First-principles data

monoclinic copper manganese molybdenum oxide CuMnMoO5 (C2/c) by r²SCAN+U => maximum on-site magnetic moment 4.17 Bohr magnetons, saturation magnetization 0.00 T, energy change from FM to the most stable non-FM ordering -17.6 meV per magnetic atom
cubic LuPtAu intermetallic (F-43m) by GGA-PBE => E_f -0.8 eV atom⁻¹
ThIrGe (Amm2) by r²SCAN => atomic volume 22 Å^3/atom
monoclinic FePO4 (P2_1/c) by r²SCAN+U => atomic volume 14 Å^3/atom; vs observed: volume 13.69 Å³/atom (295 K, diffraction)
tetragonal scandium iron iridium boride Sc2FeIr5B2 (P4/mbm) by r²SCAN => ρ 14.11 g/cm^3, energy above the convex hull of competing phases -40 meV/atom, cohesive energy 6.89 eV atom⁻¹, total DOS at the Fermi energy 0.24 per eV per atom
monoclinic CaFeO2Cl (C2/m) by r²SCAN => net magnetization 0.0 μB/atom
PbSb2O6-type CaSb2O6 by HSE => theoretical bandgap 4.9 eV; vs observed: band gap 3.6 eV (layered structure)
hexagonal titanium niobium aluminum boride TiNbAlB6 (P-6m2), spin polarization neglected by r²SCAN => ρ 4.95 g/cm^3, cohesive energy 6.39 eV atom⁻¹, total DOS at the Fermi energy 0.17 per eV per atom
tetragonal silver cadmium tin telluride Ag2CdSnTe4 (I4/mmm), spin polarization neglected by r²SCAN+rVV10 => E_f -0.2 eV atom⁻¹
RbNa3Pt2C4 (P21/m) by r²SCAN => E_f -0.1 eV atom⁻¹
orthorhombic CuAu3 intermetallic (Pmmn) by r²SCAN => E_f 0.0 eV atom⁻¹; vs observed: CuAu3 (phase not stated): formation enthalpy -16.1 kJ/mol (298 K)
TlAlO2 (R32) by r²SCAN => atomic volume 15 Å^3/atom; vs observed: TlAlO2 (R-3m): volume 14.90 Å³/atom (diffraction)
rhombohedral Ge3Sb4O12 (R3) by GGA-PBE => ρ 2.75 g/cm^3, energy above the convex hull of competing phases 49 meV/atom, cohesive energy 4.54 eV atom⁻¹
RbAuF6 (R-3) by r²SCAN+rVV10 => E_f -1.7 eV atom⁻¹
orthorhombic titanium tin fluoride TiSnF8 (Cmmm) by HSE => theoretical bandgap 6.0 eV
monoclinic thallium rhenium oxide TlReO4 (C2/m) by r²SCAN+rVV10 => theoretical minimum vertical gap between the valence and conduction bands 3.63 eV